Calculated properties

Cu / DFT (r2SCAN) / atomic volume 11.5 Å³ per atom [experiment: volume 11.81 Å³/atom (diffraction)]
monoclinic Fe3OsB4 [Pm] / DFT (PBE) / atomic volume 8.6 Å³ per atom
FeB-type TiSi [Pnma] / SevenNet-0 (machine-learned potential) / atomic volume 14.9 Å³ per atom
güggenite (Cu2MgO3) / DFT (PBEsol) / atomic volume 9.9 Å³ per atom [experiment: volume 9.94 Å³/atom (diffraction)]
orthorhombic Pt2Pd3NiSi3 [Amm2] / SevenNet-l3i5 (machine-learned potential) / atomic volume 14.1 Å³ per atom
NaCl-type BaTe / DFT (PBE) / atomic volume 44.5 Å³ per atom [experiment: volume 42.62 Å³/atom (diffraction)]
cubic ordered BeTe0.25Se0.75 [P-43m] / PET-MAD-S 1.6+D3(BJ) (machine-learned potential) / atomic volume 18.2 Å³ per atom
monoclinic ordered Sn0.5Si0.5O2 [P21] / PBE+D3(BJ) / atomic volume 14.4 Å³ per atom
Nb4CN [P21/m] / PET-OMat-S (machine-learned potential) / atomic volume 14.2 Å³ per atom
monoclinic Au4O3S3 [C2] / DFT (LDA) / atomic volume 16.2 Å³ per atom
orthorhombic ordered Hf0.5Ti0.5SiO4 [Immm] / MACE-MPA-0+D3(BJ) (machine-learned potential) / atomic volume 9.6 Å³ per atom
Ni8Ge5Si3 [Pm] / SevenNet-0 (machine-learned potential) / atomic volume 13.1 Å³ per atom